First-principles data

PET-OMAD-S (machine-learned potential) predicts that BaAg$_3$Pb (I4mm) has an enthalpy of formation of -0.2 eV per atom.
HSE06 predicts that Lu$_4$Se$_5$S (Pm) (remark: without LO-TO splitting) has a highest Γ-point phonon frequency of 285 1/cm.
PET-MAD-S 1.6 (machine-learned potential) gives InBF$_4$ (I-42m) an enthalpy of formation of -2.7 eV per atom.
SevenNet-0 (machine-learned potential) predicts that LaZrAg2Sb2 (P-3m1) has a C44 of 23.95 GPa, a Poisson's ratio from the Hill-averaged bulk and shear moduli of 0.422, a longitudinal sound velocity v$_l$ (polycrystalline) of 3.617 km s⁻¹, a polycrystalline transverse sound velocity of 1.330 km s⁻¹ and an elastic-constant Debye temperature T$_D$ of 155.4 K.
BEEF-vdW gives In$_3$GaN$_3$Sb (Pm) a density of states within about 0.2 eV of the Fermi energy of 0.190 states/eV per atom.
PBEsol gives orthorhombic LiMgN a mean atomic volume of 10 Å^3/atom.
rVV10 gives rhombohedral graphite (C) a mean atomic volume of 9 Å^3/atom. Measurements on it find a volume of 8.74 Å³/atom (diffraction).
r2SCAN gives SbSO (I4/mmm) (ε_[110] = +1%, uniaxial) an average transverse strain of -0.194 %.
PET-MAD-S 1.6+D3(BJ) (machine-learned potential) predicts that FrAlS$_2$ (C2/c) has a minimum optical phonon frequency ω$_{min}$ at the Γ point (imaginary modes negative) of 29.97 1/cm.
r2SCAN gives ScZr$_3$ (Pmm2) (in the YZr$_3$ lattice) a room-temperature resistivity of 68 μΩ cm.
r2SCAN+rVV10 gives Zn$_3$Te$_2$O (Cmc2$_1$) an electron effective mass m* of 0.13 m_0.
AM05 gives CrW2 (C2/m) a density of states within about 0.2 eV of the Fermi energy of 0.592 states/eV per atom.